First-principles data

compound & symmetry & case & experimental value & method & remark & work function [eV] \\
\hline
Sb2Se2Te & - & point defect Si_Sb (next to 6 Se) in a sheet, under -1.6% of biaxial strain in its plane, 7.14% Si & - & PW91 & doubtful & 4.72 \\
TiSSe & - & sheet & - & PBE & doubtful & 5.40 \\
HfS4SeSn2Te & - & two-dimensional crystal & - & PBE & doubtful & 5.28 \\
CoNiRu & Imm2, #44 & (010) surface plane, 8.8 Å film & - & PBEsol & - & 5.18 \\
CoFe5Ni2 & Cmm2, #35 & (010) surface plane, 7.7 Å film & - & vdW-DF-cx & - & 4.70 \\
HfN2W & P-6m2, #187 & (11-20) surface plane, 8.7 Å film & - & LDA & - & 4.45 \\
hcp Pd & P63/mmc, #194 & (10-10) surface plane, 4.7 Å film & Pd (Fm-3m): work function 5.12 eV (given as minus the chemical potential of the bulk metal) & PBEsol & - & 5.36 \\
rock-salt HfN & Fm-3m, #225 & (001) surface plane, 13.6 Å film & HfN (Fm-3m): work function 3.7 eV & RPBE & - & 1.81 \\
GeLaSc & I4/mmm, #139 & (100) surface plane, 6.5 Å film & - & PBEsol & - & 3.26 \\
FeB-type HfSi & - & (100) surface plane, 3.4 Å film & - & r2SCAN+rVV10 & - & 3.09 \\
ZrOs2 & P63/mmc & (10-10) surface, 4.5 Å film & - & r2SCAN & - & 3.88 \\
AgAl2Cu & R3m, #160 & (11-20) surface plane, 7.2 Å film & - & r2SCAN & - & 4.32 \\
CrPdSb2 & - & (10-10) surface slab, about 7 Å thick, with As for the outermost Sb & - & PBEsol & - & 4.86 \\
rock-salt HNi & - & (110) surface plane, 11.7 Å film & - & PBEsol & - & 4.58 \\
CoFePd2 & Pmmm, #47 & (110) surface plane, 4.4 Å film & - & r2SCAN & - & 4.72 \\
Ti2CN & P4/mmm & (110) surface, 4.2 Å film & - & LDA & - & 3.65 \\
PtBi2 & I4/mmm & (100) surface, 8.5 Å film & - & PBEsol & - & 4.43 \\
CrNNb & P4/nmm, #129 & (100) surface plane, 4.5 Å film & - & PBE & doubtful & 4.09 \\
CoAg & P-6m2 & (11-20) surface, 4.1 Å film & - & RPBE & - & 3.92 \\
hcp Zr & - & (0001) surface plane, 10.3 Å film & Zr (P63/mmc): work function 4.05 eV (photoelectric measurement) & PBEsol & - & 3.63 \\
MoSeTe & - & point defect Br_Te (site 1 of 2) in a sheet, 25% Br & - & LDA & doubtful & 5.08 \\
Fe & Fm-3m, #225 & (111) surface plane, 11.8 Å film & Fe (Im-3m): work function 4.81 eV ((111) face) & r2SCAN & doubtful & 5.21 \\
PdRh & - & (110) surface slab, about 8 Å thick ({100} on the underlying cubic axes) & - & PBEsol & - & 5.20 \\
MoSe4Ti & Pmma, #51 & two-dimensional crystal, 4 layers & - & PBE+D3(BJ) & - & 5.56 \\
MoGe2 & Pnma & (100) surface, 9.5 Å film & - & PBEsol & - & 4.83 \\
As2BaCu2 & I4/mmm, #139 & (101) surface plane, 7.9 Å film & - & PBEsol & - & 4.36 \\
VSnS4 & C2/m & sheet, 1 layer & - & PBEsol & - & 5.98 \\
B4Y & P4/mbm, #127 & (100) surface plane, 7.1 Å film & B4Y (phase not stated): work function 3.45 eV (1890 K, effective work function, approximate, thermionic emission) & PBE & - & 3.65 \\
As3Br3Sb4 & C2/m, #12 & two-dimensional crystal, 2 layers & - & PBE+D3(BJ) & - & 4.87 \\
CoTi & - & (110) surface slab, about 8 Å thick & - & PW91 & - & 3.74 \\
As2OSr4 & - & (100) surface slab, about 7 Å thick (on the ordered crystal's own axes), with Ba for the outermost Sr & - & PBE+D3 & - & 2.56 \\
ZrNbZn2 & Amm2 & (010) surface, 7.9 Å film & - & r2SCAN & - & 3.48 \\